Simulation summary

MACE-MPA-0+D3(BJ) (machine-learned potential) predicts that α-quartz GeO2 (P3221) has a volume of 13.8 A^3/atom. In the lab, GeO2 (P3221) shows a volume of 13.54 Å³/atom (298 K, diffraction).